- SnCdPb$_{2}$Te$_{4}$ (P4mm, tetragonal), -2.4% equibiaxial strain in (110), other strain components zero: r2SCAN+SOC electronic density of states near the Fermi level (within about 0.2 eV) 0.097 states/eV per atom, strain-induced change in total energy 14.88 meV atom⁻¹, average in-plane stress (tensile positive) -3.284 GPa
- AlAgHg$_{2}$S$_{4}$ (I$\bar{4}$2m, tetragonal): PBEsol G$_{VRH}$ 17.96 GPa, Hill-averaged Young's modulus 49.42 GPa, c$_{11}$ 82.73 GPa, c$_{12}$ 59.72 GPa, c$_{13}$ 59.07 GPa
- K$_{3}$CsH$_{3}$Br (Pmmm, orthorhombic): r2SCAN m$_{e}$* 0.75 m_e
- CaLi$_{2}$Cl$_{2}$Br$_{2}$ (Cmmm, orthorhombic): PBEsol lowest ω$_{opt}$(Γ) (< 0 if imaginary) -65.77 cm⁻¹, average ε$_{∞}$ 3.203, orientationally averaged refractive index in the long-wavelength limit 1.790
- Zn$_{5}$Cd$_{2}$O$_{7}$ (R3m, rhombohedral): r2SCAN (remark: without LO-TO splitting) ω$_{max}$(Γ) 590 cm⁻¹
- PtPdSi (F-43m): r2SCAN E$_{form}$ -0.72 eV/atom
- GaIn$_{3}$As$_{3}$Sb (Pm, monoclinic), -1.5% [001] uniaxial strain: HSE06 (remark: doubtful: the k-mesh, or the interpolation on it, may be too coarse) atomic volume 28.4 Å3/atom
- MgPbBaO$_{2}$Br$_{2}$ (Cm, monoclinic): SevenNet-l3i5 (machine-learned potential) (remark: without LO-TO splitting) ω$_{max}$(Γ) 551 cm⁻¹
- ceria (CeO$_{2}$), (111) biaxial strain, ε = +1%: DD-r2SCANH computed smallest valence-to-conduction band gap at the same k-point 3.376 eV [experiment: unstrained CeO2 (cubic fluorite, Fm-3m): smallest direct gap 3.27 eV (powder, UV-vis absorption)]
- ordered YTe$_{0.5}$Se$_{0.5}$ (P4mm, tetragonal): r2SCAN electronic density of states near the Fermi level (within about 0.2 eV) 0.461 states/eV per atom, average v$_{F}$ 5.455 10⁵ m/s, orientationally averaged unscreened plasma frequency 3.936 eV, ħω_p,ab 4.479 eV, unscreened plasma frequency along c 2.520 eV, ρ × λ (directional average) 19.15 10⁻¹⁶ Ω m²
- Ti3S4Se2 (P3m1): rVV10 lowest ω$_{opt}$(Γ) (< 0 if imaginary) 26.60 cm⁻¹
- ScRb$_{3}$Br$_{6}$ (R$\bar{3}$, rhombohedral): r2SCAN static dielectric constant 6.2
- IrRu (P4/nmm, tetragonal), keeping the RuNi lattice: HSE06 computed band gap 0.00 eV
- AuKRbSb (P2$_{1}$/m, monoclinic), keeping the RbKAuAs lattice: PBEsol (remark: without LO-TO splitting) ω$_{max}$(Γ) 198 cm⁻¹
- Rb2NaAgTiS4 (C222): DD-r2SCANH computed smallest valence-to-conduction band gap at the same k-point 3.867 eV
- alpha-gallium oxide (R$\bar{3}$c, rhombohedral), -3.6% equibiaxial strain in (10$\bar{1}$0), other strain components zero: BLYP strain-induced change in total energy 36.76 meV atom⁻¹, average in-plane stress (tensile positive) -16.93 GPa
- ordered TiGe$_{0.5}$Si$_{0.5}$ (Pmma, orthorhombic): HSE06 atomic volume 17.2 Å3/atom
- 15R-silicon carbide, (11$\bar{2}$0) biaxial strain, ε = +0.8%: HSE06 cell parameter a 3.090 Å, c-axis lattice parameter 38.01 Å, mass density 3.195 g/cm^3, average nearest-neighbor distance ⟨d$_{NN}$⟩ 1.887 Å, minimum first-shell distance around Si 1.886 Å, longest Si–X distance (X = first-shell neighbor) 1.904 Å [experiment: unstrained SiC (15R, R3m): a = 3.079, c = 37.78 Å, density 3.21 g/cm³]
- In$_{2}$Cu$_{4}$TiHf (P4/mmm, tetragonal): PBEsol c$_{33}$ 170.6 GPa, c$_{44}$ 88.41 GPa, Voigt-Reuss-Hill Poisson ratio ν$_{VRH}$ 0.325, polycrystalline P-wave velocity 4.651 km s⁻¹, aggregate shear-wave velocity V$_{S}$ 2.369 km s⁻¹, Debye temperature (elastic) 319.1 K
- rhombohedral lanthanum gallate: PET-OMat-S (machine-learned potential) atomic volume 12.2 Å3/atom [experiment: volume 11.91 Å³/atom (diffraction)]
- magnesium hafnate (MgHfO$_{3}$) (Cmcm, orthorhombic): HSE06 computed band gap 5.04 eV
- RbZnBi (P-6m2): HSE06 (remark: doubtful: it includes the strain energy of another functional's geometry) E$_{form}$ -0.35 eV/atom
- HgCd$_{2}$Mg$_{3}$Se$_{6}$ (P3m1, trigonal): MVS m$_{e}$* 0.21 m_e
- SrCaZnGa (Amm2): LDA electronic density of states near the Fermi level (within about 0.2 eV) 0.701 states/eV per atom, average v$_{F}$ 3.685 10⁵ m/s
- AlInBa$_{2}$O$_{5}$ (Imma, orthorhombic): HSE06 computed smallest valence-to-conduction band gap at the same k-point 3.264 eV
- NbPb$_{2}$YO$_{6}$ (C2/m, monoclinic): r2SCAN+rVV10 atomic volume 14.2 Å3/atom
- Ag$_{2}$Sr$_{2}$S$_{2}$Se (C2/m, monoclinic): BLYP computed band gap 1.10 eV
- tin sesquioxide (Sn$_{2}$O$_{3}$) (C2/m, monoclinic), (001) biaxial strain, ε = +2%: GW (G₀W₀@PBEsol) computed band gap 2.33 eV
- ordered BeSe$_{0.4}$Te$_{0.6}$ (I$\bar{4}$m2, tetragonal), at p = 6 GPa: GFN1-xTB (tight binding) atomic volume 18.6 Å3/atom
- LaGaOSe2 (Aem2): optB86b-vdW (remark: doubtful: it includes the strain energy of another functional's geometry) E$_{form}$ -1.91 eV/atom
- AlZnMgCa (F$\bar{4}$3m, cubic), at p = 3 GPa: HSE06 lowest ω$_{opt}$(Γ) (< 0 if imaginary) 127.3 cm⁻¹
- RbSnAlF6 (P1): PBEsol (remark: doubtful) cell parameter a 5.365 Å